Computed values

We ran DFT (PBE) on CaLu2Te4 in R-3m and found that its theoretical smallest direct band-gap energy Eg,dir is 1.97 eV.
We ran r2SCAN meta-GGA on Na2TiF6 in P-31m and found that its theoretical bandgap is 5.50 eV.
We ran r2SCAN+rVV10 on NaAg2EuTe4 in I4mm and found that its E_form is -0.77 eV atom⁻¹.
We ran HSE06 hybrid DFT on La3MnPO3Te in P4/nmm and found that its theoretical bandgap is 1.99 eV.
We ran r2SCAN+U on TlTiF5 in I2_12_12_1 and found that its E_form is -3.21 eV atom⁻¹.
We ran r2SCAN meta-GGA on CsCu4Se4 in I4/m and found that its E_form is -0.41 eV atom⁻¹.
We ran the Hubbard-I limit (on PBEsol, with multiplets scaled to measurement) on EuGeTaO6 in P312 and found that its charge transfer energy ΔCT from the occupied bands to the 4f shell is 3.2 eV and its Hubbard-I lanthanide valency is 3.
When Gd4ScN5 in R-3m is calculated with r2SCAN meta-GGA, the theoretical bandgap is 0.00 eV.
We ran r2SCAN meta-GGA on Y3Bi4O8Cl5 in P4mm and found that its E_form is -2.31 eV atom⁻¹.
When CsReO2F4 in Cm is calculated with r2SCAN+rVV10, the V/N is 17.6 Å^3/atom.
When lead metatantalate (PbTa2O6) in C2/c is calculated with DFT (PBE), the E_form is -2.51 eV atom⁻¹.
When LuAuS2 in R-3m is calculated with r2SCAN meta-GGA, the V/N is 25.1 Å^3/atom.